compound	space group	case	theory	remark	result	experiment
LaScAl2O6	No. 44	at 4.5 GPa	GW (G0W0 from PBE)	-	computed lowest direct band-gap energy E_dir 6.039 eV	-
CaGa2C2	No. 10	-	GGA-PBE	-	formation energy from the elements 0.5 eV/atom	-
MgCdSSe	R3m	+2.4% uniaxial strain along [0001]	GGA-PBEsol	without LO-TO splitting	highest optical phonon frequency at Γ 327 cm⁻¹	-
Pb2TiSnO6	I4mm	-	LDA	doubtful: it includes the strain energy of another functional's geometry	formation energy from the elements -2.1 eV/atom	-
defect chalcopyrite CdAl2S4	No. 82	at 2 GPa	GGA-PBE	-	volume 22 A^3/atom	CdAl2S4 (I-4) at ambient pressure: volume = 22.82 Å³/atom (diffraction)
Ti3NiSi4	No. 6	-1.5% biaxial strain in the (100) plane	MACE-MPA-0 (machine-learned potential)	-	volume 14 A^3/atom	-
AgRuOS	R3m	-	r²SCAN	-	magnetic moment 0.3 μ_B/atom	-
HMnO2	P21/c	+3% uniaxial strain along [100], other dimensions held	LDA	-	magnetic moment 0.5 μ_B/atom	-
NaInSnO4	No. 26	-	r²SCAN	-	volume 12 A^3/atom	-
Cd4Zn2S5Te	P3m1	-	PBEsol+D3	-	volume 24 A^3/atom	-
Au2MnO3	Pmmn	-	PBE+U	-	lattice parameter along the a axis 4.661 Å; cell parameter along the b axis 10.39 Å; unit-cell edge length c 3.403 Å	-
LaPt2GeSi	No. 25	-	GGA-PBEsol	-	formation energy from the elements -1.1 eV/atom	-
Sb2Se2Te	R-3m	-	GW (G0W0 from PBE)	-	computed lowest direct band-gap energy E_dir 0.315 eV	-
ScPb2TaO6	No. 25	-	r²SCAN	-	lattice parameter along the a axis 4.024 Å; cell parameter along the b axis 8.140 Å; unit-cell edge length c 4.218 Å; ρ_calc 8.850 g/cm3; average nearest-neighbor distance 2.050 Å	-
MnTe	No. 194	+1.2% biaxial strain in the (0001) plane	GGA-PBE	-	density of states N(E) averaged over approximately EF ± 0.2 eV 1.207 states/eV per atom; Fermi-surface average of vF 2.350 10⁵ m/s; spin polarisation of the electronic states near the Fermi level -36.66 %; maximum local spin moment 2.226 Bohr magnetons	unstrained MnTe (NiAs type, P63/mmc): ordered moment = 5 μB (for Mn)
ordered Al0.75In0.25N	No. 221	-	PET-MAD-S 1.6 (machine-learned potential)	-	formation energy from the elements -0.9 eV/atom	-
BaCl2	No. 62	-3.6% biaxial strain in the (001) plane	GGA-PBEsol	-	volume 27 A^3/atom	unstrained BaCl2 (Pnma): volume = 29.24 Å³/atom (diffraction)
Cs2S3	No. 36	-	r²SCAN	-	directional harmonic mean hole mass ⟨1/mh*⟩⁻¹ 3.744 m_0	-
AgMg	R-3m	-	MACE-MPA-0 (machine-learned potential)	-	volume 19 A^3/atom	AgMg (Pm-3m): volume = 16.85 Å³/atom (diffraction)
Mn6AgZnN2	P4/mmm	-	LDA	-	lattice parameter along the a axis 3.722 Å; unit-cell edge length c 7.552 Å; ρ_calc 8.425 g/cm3; average nearest-neighbor distance 2.015 Å; shortest bond length from Mn to its first coordination sphere 1.865 Å; maximum distance from Mn to its first-shell neighbors 1.906 Å	-
Cd3PSb	Cmme	-	GGA-PBEsol	-	ρ_calc 6.309 g/cm3; average nearest-neighbor distance 2.688 Å; lattice parameter along the a axis 7.991 Å; cell parameter along the b axis 9.783 Å; unit-cell edge length c 6.598 Å; mean distance d_avg of the 6 nearest atoms from the Sb site 2.965 Å	-
Sr2ZrSnO6	No. 87	+2.25% biaxial strain in the (001) plane	r²SCAN	-	lattice parameter along the a axis 5.872 Å; unit-cell edge length c 8.173 Å; ρ_calc 5.671 g/cm3; average nearest-neighbor distance 2.186 Å; shortest bond length from Zr to its first coordination sphere 2.057 Å; maximum distance from Zr to its first-shell neighbors 2.120 Å	-
Co2Cu	No. 140	at 12 GPa	GGA-PBE	-	density of states N(E) averaged over approximately EF ± 0.2 eV 1.079 states/eV per atom; spin polarisation of the electronic states near the Fermi level -70.93 %; maximum local spin moment 1.650 Bohr magnetons	-
Ta3CN2	No. 44	-	GGA-PBEsol	-	density of states N(E) averaged over approximately EF ± 0.4 eV 0.232 states/eV per atom	-